As measured, Ba2CdWO6 (Fm-3m) at ambient pressure has a highest zone-centre phonon of 845 cm⁻¹ (powder, Raman). We ran HSE on Ba2CdWO6 (space group I4/m) (under an applied pressure of 4 GPa) (remark: without LO-TO splitting) and found that its top optical phonon is 871 cm-1.

When LaCuGa2Al (space group Imm2) is calculated with SevenNet-l3i5 (machine-learned potential) (remark: without LO-TO splitting), the top optical phonon is 272 cm-1.